{"compound": "Ga₂SeTe", "space_group": "#164", "method": "DFT-LDA", "calculated minimum direct band gap [eV]": 0.351, "experimental value": "GaTe0.5Se0.5 (alloy, monoclinic, C2/m): band gap 1.8 eV (nanostructure, photoluminescence)"}